Calculated properties

DFT-LDA run on rhombohedral Hg2SSe (R-3m) finished: average volume per atom = 21.0 Å^3/atom
GGA-PBE run on monoclinic HfZrO4 (Pc) finished: a-axis length = 5.171 angstrom, b = 5.223 angstrom, lattice parameter c = 5.352 angstrom, crystal density = 7.777 g/cm^3, average nearest-neighbor distance = 2.091 angstrom, lattice angle β of the conventional cell = 99.70 deg
PBE+D3(BJ) run on hexagonal TaMoS2Se2 (P-6m2), biaxial ε_∥ = -1.5%, (0001) plane (remark: doubtful: the average over energy may be far from the value at the Fermi level itself, and can even change the other way) finished: electronic DOS in a window of about ±0.2 eV centered on the Fermi energy = 0.492 states/eV per atom
GGA-PBEsol run on anatase (TiO2), biaxial ε_∥ = -2%, (001) plane finished: a-axis length = 3.698 angstrom, lattice parameter c = 9.882 angstrom, crystal density = 3.926 g/cm^3, average nearest-neighbor distance = 1.906 angstrom, minimum first-shell distance around O = 1.906 angstrom, maximum first-shell bond length around oxygen = 2.009 angstrom [experiment: unstrained TiO2 (anatase, I41/amd): a = 3.782, c = 9.502 Å, density = 3.84 g/cm³ (specific gravity)]
MACE-MPA-0 (machine-learned potential) run on rhombohedral Y2ScGaN4 (R-3m) finished: average volume per atom = 12.6 Å^3/atom
AM05 run on orthorhombic SnSiO4 (Pnc2) finished: average volume per atom = 9.8 Å^3/atom
SevenNet-0+D3(BJ) (machine-learned potential) run on GaS (R-3m), -1.2% biaxial strain in the (0001) plane finished: ΔE vs. the undeformed cell = 2.573 meV atom⁻¹, average in-plane stress (σ_xx + σ_yy)/2 (tensile > 0) = -1.639 GPa
vdW-DF run on cubic KSrTiBiO6 (F-43m) finished: effective mass of electrons = 0.33 m_e
PET-MAD-S 1.6 (machine-learned potential) run on TiNbSi4 (P21/m) finished: enthalpy of formation = -0.50 eV per atom
WC run on cubic Fe3Si (Fm-3m) finished: electronic DOS in a window of about ±0.2 eV centered on the Fermi energy = 0.811 states/eV per atom, Fermi velocity averaged over the Fermi surface = 2.334 10⁵ m/s, spin polarization ratio near the Fermi energy = -0.66 %, largest single-site spin moment (m_max) = 2.498 μB [experiment: ordered moment = 2.4 μB (for Fe)]
GGA-PBEsol run on orthorhombic CSi3 (Fmm2) finished: average volume per atom = 15.2 Å^3/atom
PET-OMat-S (machine-learned potential) run on Mg3CdGe2Si2N8 (P1) (remark: without LO-TO splitting) finished: ω_max(Γ) = 874 cm^-1
HSE03 run on hexagonal C3Si3N8 (P-6) finished: calculated minimum direct energy gap = 3.660 eV
rev-vdW-DF2 run on PtSeTe (P3m1) finished: Θ_D (elastic) = 217.4 K
GGA-PBE run on cubic Ti4Co7Ge6 (Im-3m) (remark: doubtful: it includes the strain energy of another functional's geometry) finished: enthalpy of formation = -0.50 eV per atom
GGA-PBEsol run on tetragonal Sr2RuTiO6 (P4/mmm) finished: calculated energy gap = 0.00 eV
PW91 run on VTaO4 (Cmmm), at 20 GPa finished: electronic DOS in a window of about ±0.2 eV centered on the Fermi energy = 0.551 states/eV per atom, spin polarization ratio near the Fermi energy = 90.30 %, largest single-site spin moment (m_max) = 1.670 μB
SevenNet-0+D3(BJ) (machine-learned potential) run on cubic LaInO3 finished: E − E(R-3c) = 272.7 meV atom⁻¹
GGA-PBE run on rhombohedral Fe5NiO8 (R-3m) (remark: not the ground state) finished: spin polarization ratio near the Fermi energy = -18.30 %, largest single-site spin moment (m_max) = 3.778 μB
MACE-MPA-0 (machine-learned potential) run on rhombohedral GaAlSb2 (R3m) finished: average volume per atom = 29.9 Å^3/atom
DFT-LDA run on trigonal ZrSn3S8 (P-3m1) (remark: doubtful: it includes the strain energy of another functional's geometry) finished: enthalpy of formation = -0.78 eV per atom
WC run on BaSrNb2O6 (P4/mmm) finished: calculated energy gap = 0.00 eV
LAK run on monoclinic Hf4SSe7 (Cm), biaxial ε_∥ = +1.2%, (100) plane finished: direction-averaged hole mass m_h (harmonic mean) = 0.461 m_e
SCAN run on fcc In finished: average volume per atom = 25.9 Å^3/atom [experiment: In (I4/mmm): volume = 25.49 Å³/atom (diffraction)]